## intermetallic TiNb2 (P-3m1)
PBE+SOC results
density of states within about 0.2 eV of the Fermi energy: 1.422 states/eV per atom
mean magnitude of the group velocity on the Fermi surface: 2.771 10⁵ m/s

## face-centered cubic rhenium
r2SCAN meta-GGA results
density of states within about 0.2 eV of the Fermi energy: 0.780 states/eV per atom
mean magnitude of the group velocity on the Fermi surface: 7.705 10⁵ m/s
direction-averaged Drude plasma frequency: 9.593 eV
directionally averaged resistivity–mean free path product: 4.697 10⁻¹⁶ Ω m²
energy relative to hcp: 61.30 meV atom⁻¹

## intermetallic Hf2CuAl (I4/mmm), same cell size and shape as Ti2CuAl
optB88-vdW results
density of states within about 0.2 eV of the Fermi energy: 0.765 states/eV per atom
mean magnitude of the group velocity on the Fermi surface: 4.825 10⁵ m/s

## CsCl-type MgHg
DFT-LDA results
density of states within about 0.2 eV of the Fermi energy: 0.333 states/eV per atom
mean magnitude of the group velocity on the Fermi surface: 14.09 10⁵ m/s

## GaCu2 (I4/mmm), on the lattice of ScCu2
DFT (PBEsol) results
density of states within about 0.2 eV of the Fermi energy: 0.315 states/eV per atom
mean magnitude of the group velocity on the Fermi surface: 10.08 10⁵ m/s

## CdAg2S2 (P-3m1)
DFT (PBE) results
remark: doubtful
density of states within about 0.2 eV of the Fermi energy: 0.029 states/eV per atom

## Cu (Fm-3m)
DFT (PBEsol) results
density of states within about 0.2 eV of the Fermi energy: 0.299 states/eV per atom
mean magnitude of the group velocity on the Fermi surface: 10.87 10⁵ m/s
direction-averaged Drude plasma frequency: 9.083 eV
directionally averaged resistivity–mean free path product: 6.515 10⁻¹⁶ Ω m²
experiment: plasma energy 9.3 eV (bulk, Drude parameter)

## Nb3ZrN4 (P-6m2), on the lattice of Hf3ZrN4
DFT (PBEsol) results
density of states within about 0.2 eV of the Fermi energy: 0.348 states/eV per atom

## Ti2InC (titanium indium carbide) (P63/mmc)
DFT (PBEsol) results
density of states within about 0.2 eV of the Fermi energy: 0.311 states/eV per atom

## WHfN2 (tungsten hafnium nitride) (P-6m2), same cell size and shape as WMoN2
r2SCAN meta-GGA results
density of states within about 0.2 eV of the Fermi energy: 0.141 states/eV per atom
direction-averaged Drude plasma frequency: 2.012 eV
Drude ħω_p (ab-plane component): 2.367 eV
directionally averaged resistivity–mean free path product: 42.72 10⁻¹⁶ Ω m²
basal-plane ρλ: 31.60 10⁻¹⁶ Ω m²
out-of-plane (c-axis) ρλ product: 144.2 10⁻¹⁶ Ω m²

## intermetallic ZrIr3 (P63/mmc)
DFT (PBEsol) results
density of states within about 0.2 eV of the Fermi energy: 0.696 states/eV per atom

## intermetallic W2IrPt (Pmm2)
revPBE results
density of states within about 0.2 eV of the Fermi energy: 0.473 states/eV per atom
mean magnitude of the group velocity on the Fermi surface: 5.545 10⁵ m/s

## Nb3MoN4 (niobium molybdenum nitride) (P-6m2)
DFT (PBEsol) results
density of states within about 0.2 eV of the Fermi energy: 0.263 states/eV per atom
isotropic shear modulus μ (Hill approximation): 183.6 GPa
VRH Young's modulus: 468.5 GPa
C11: 613.8 GPa
C12: 230.6 GPa
C13: 201.5 GPa

## Hf2ZrC2N (P-3m1), on the lattice of Hf2TaC2N
DFT (PBEsol) results
density of states within about 0.2 eV of the Fermi energy: 0.161 states/eV per atom

## TiMoN (R3m)
DFT-LDA results
density of states within about 0.2 eV of the Fermi energy: 0.559 states/eV per atom
mean magnitude of the group velocity on the Fermi surface: 3.748 10⁵ m/s

## HfNb2N3 (hafnium niobium nitride) (I4/mmm)
DFT-LDA results
remark: doubtful
density of states within about 0.2 eV of the Fermi energy: 0.392 states/eV per atom

## VTaNb2C4 (vanadium tantalum niobium carbide) (I-4m2)
DFT (PBEsol) results
density of states within about 0.2 eV of the Fermi energy: 0.432 states/eV per atom
isotropic shear modulus μ (Hill approximation): 215.4 GPa
VRH Young's modulus: 528.9 GPa
C11: 710.8 GPa
C12: 131.6 GPa
C13: 131.0 GPa

## intermetallic NbWMoNi (F-43m)
RPBE results
density of states within about 0.2 eV of the Fermi energy: 1.210 states/eV per atom
mean magnitude of the group velocity on the Fermi surface: 2.641 10⁵ m/s

## Zr2Si (I4/mcm)
DFT (PBE) results
density of states within about 0.2 eV of the Fermi energy: 0.508 states/eV per atom

## Ti2ZrC3 (P-3m1)
optB88-vdW results
density of states within about 0.2 eV of the Fermi energy: 0.151 states/eV per atom

## CrB-type nickel monoboride, P = 6 GPa
DFT (PBEsol) results
density of states within about 0.2 eV of the Fermi energy: 0.275 states/eV per atom
mean magnitude of the group velocity on the Fermi surface: 4.888 10⁵ m/s
direction-averaged Drude plasma frequency: 4.984 eV
directionally averaged resistivity–mean free path product: 10.90 10⁻¹⁶ Ω m²

## epsilon-hafnium dihydride
r2SCAN meta-GGA results
density of states within about 0.2 eV of the Fermi energy: 0.165 states/eV per atom
mean magnitude of the group velocity on the Fermi surface: 5.250 10⁵ m/s

## alpha-calcium, P = 3 GPa
DFT (PBEsol) results
remark: doubtful: the average over energy may be far from the value at the Fermi level itself, and can even change the other way
density of states within about 0.2 eV of the Fermi energy: 1.135 states/eV per atom

## B1 hafnium nitride
DFT (PBEsol) results
density of states within about 0.2 eV of the Fermi energy: 0.301 states/eV per atom
mean magnitude of the group velocity on the Fermi surface: 11.02 10⁵ m/s
direction-averaged Drude plasma frequency: 9.318 eV
directionally averaged resistivity–mean free path product: 6.507 10⁻¹⁶ Ω m²
experiment: HfN (Fm-3m): plasma energy 8.01 eV (film, 295 K, Drude-Lorentz fit to published optical spectra)